Hf4Fe3Ir (Pmmm); r²SCAN; total DOS at the Fermi energy calculated with SOC: 0.43 per eV per atom; atomisation energy per atom including spin-orbit effects: 5.93 eV atom⁻¹
Y2Cu3AlGe4 (P-4m2); r²SCAN; cell volume per atom: 17 Å3/atom
Ti2Pd8Au (C2/m); r²SCAN; Ti–Pd nearest-neighbor distance: 2.57 Å; Pd–Au nearest-neighbor distance: 2.75 Å
LiInW2O8 (C2/c); r²SCAN; Pugh's ratio B/G: 1.95; longitudinal wave velocity: 4.79 km s⁻¹; transverse acoustic velocity: 2.65 km s⁻¹; mean sound velocity v_m: 2.95 km s⁻¹; θ_D: 388 K; glass limit of κ_lat: 1.1 W/m·K
Cs2PtP2 (Cmcm); r2SCAN+rVV10; cell volume per atom: 31 Å3/atom
TlTe2O6 (Fd-3m); r²SCAN; Tl-site V_zz: 0.00 ×10²¹ V/m²; Te-site V_zz: -6.40 ×10²¹ V/m²; EFG asymmetry (Te): 0.00; O-site V_zz: 15.3 ×10²¹ V/m²; EFG asymmetry (O): 0.38; O quadrupolar coupling magnitude: 9.49 MHz
NaTeO2Br (P21/m); HSE06; calculated minimum vertical gap between the valence and conduction bands: 3.82 eV; calculated fundamental gap including spin–orbit effects: 3.22 eV; calculated direct gap E_g,dir with spin-orbit coupling included: 3.71 eV
CdThMo3O12 (P63/m); r²SCAN; cell volume per atom: 16 Å3/atom; vs experiment: volume = 15.54 Å³/atom (diffraction)
ZrRuC (P-62m), ruthenium-99 Mössbauer spectra; r²SCAN; Ru isomer shift δ (vs. Ru metal): -0.33 mm/s; Ru quadrupole interaction eQV_zz: 0.12 mm/s; Ru-site V_zz: 1.58 ×10²¹ V/m²; EFG asymmetry (Ru): 0.57
Sc2SiSe (P4/mmm); r²SCAN; real part of the dielectric function at 633 nm: 5.4; ε″(633 nm): 12
RbAgSO4 (P31c); r2SCAN shifted to the HSE06 gap; ordinary refractive index at 589 nm: 1.62; refractive index at 589 nm for light polarized along c: 1.61
MgSi (P21/m); r²SCAN; spectral reflectance R(λ) at 450 nm: 58 %; spectral reflectance R(λ) at 550 nm: 52 %; spectral reflectance R(λ) at 633 nm: 50 %; spectral reflectance R(λ) at 650 nm: 50 %